When Pt2AuCu5 [I4/mmm] is calculated with EAM (force field), the cell volume per atom is 12.7 Å³ per atom. We ran r²SCAN+rVV10 on Hf8FeCoZn2 [I4/mmm] and found that its cell volume per atom is 18.4 Å³ per atom. We ran GGA-PBEsol on ThCuAsO [P4/nmm] and found that its cell volume per atom is 16.1 Å³ per atom. When MgLa2VO6 [R-3] is calculated with GGA-PBEsol, the cell volume per atom is 11.7 Å³ per atom. When MgCeSn2 [I-42m] is calculated with MACE-MPA-0 (machine-learned potential), the cell volume per atom is 26.4 Å³ per atom. When Co2Pt2Ni5 [C2/m] is calculated with EAM (force field), the cell volume per atom is 11.5 Å³ per atom. When ordered Ga0.75Al0.25As0.75Sb0.25 [R3m] is calculated with r²SCAN, the cell volume per atom is 24.3 Å³ per atom. When ordered Sc2Se1.5S0.5Te [Cm] is calculated with r²SCAN+rVV10, the cell volume per atom is 25.1 Å³ per atom. When SrCa2Au3 [P4/mmm] is calculated with r²SCAN, the cell volume per atom is 24.7 Å³ per atom. When InB3N4 [P3m1] is calculated with GGA-PBEsol, the cell volume per atom is 7.9 Å³ per atom. We ran GGA-PBEsol on Cd2ZnS2Se [Cmc21] and found that its cell volume per atom is 23.9 Å³ per atom. We ran r²SCAN on SrIr2Si2 [P4/nmm] and found that its cell volume per atom is 17.6 Å³ per atom. When FeZn2 [Cmcm] is calculated with MACE-MPA-0 (machine-learned potential), the cell volume per atom is 13.3 Å³ per atom. When Al5InAs6 [P31m] is calculated with GFN1-xTB (tight binding), the cell volume per atom is 22.3 Å³ per atom. We ran r²SCAN on Zr2N2S [P-3m1] and found that its cell volume per atom is 14.6 Å³ per atom. In experiments on it, the volume is 14.43 Å³/atom (diffraction). We ran GGA-PBEsol on Ti2AlN [P63/mmc] and found that its cell volume per atom is 12.9 Å³ per atom.